DFT results

We ran r2SCAN meta-GGA on RuNa4Ge (P4/nmm) and found that its mean atomic volume is 30 A^3/atom.
We ran r2SCAN meta-GGA on ScZr4B4C3 (P3m1) and found that its mean atomic volume is 12 A^3/atom.
When Mg3Sb2 (P-3m1) is measured, the volume is 26.18 Å³/atom (diffraction). When Mg3Sb2 (P-3m1) is calculated with optB86b-vdW, the mean atomic volume is 26 A^3/atom.
We ran rev-vdW-DF2 on YI2 (I4/mmm) and found that its mean atomic volume is 33 A^3/atom.
We ran r2SCAN meta-GGA on Ga2AlO4 (C2/m) and found that its mean atomic volume is 12 A^3/atom.
When In6Cu3TlGeTeSe12 (R3) is calculated with r2SCAN+rVV10, the mean atomic volume is 27 A^3/atom.
Experiment gives CaC2 (P-1) a volume of 16.32 Å³/atom (diffraction). We ran HSE06+D3 on CaC2 (calcium dicarbide) (P63/mmc) and found that its mean atomic volume is 19 A^3/atom.
In experiments on CaGa2O4 (P21/c), the volume is 13.29 Å³/atom (diffraction). We ran PBE0 on calcium-ferrite-type CaGa2O4 and found that its mean atomic volume is 10 A^3/atom.
When NiMgLi2O4 (P2/c) is calculated with r2SCAN meta-GGA, the mean atomic volume is 8 A^3/atom.
We ran r2SCAN+D4 on ZrSe2 (zirconium(IV) selenide) (R-3m) and found that its mean atomic volume is 27 A^3/atom.
When Cu3Y3O8 (Cmc21) is calculated with r2SCAN+U, the mean atomic volume is 13 A^3/atom.
We ran r2SCAN meta-GGA on RhSbSe (Pmn21) and found that its mean atomic volume is 21 A^3/atom.
When TiVO4 (Pc) is calculated with r2SCAN+U, the mean atomic volume is 10 A^3/atom.
When LuSi3O (P-3m1) is calculated with r2SCAN+rVV10, the mean atomic volume is 18 A^3/atom.
We ran r2SCAN meta-GGA on Ga3Zn2N4 (Pbam) and found that its mean atomic volume is 12 A^3/atom.
We ran r2SCAN meta-GGA on RuCoFe2 (Fm-3m) and found that its mean atomic volume is 12 A^3/atom.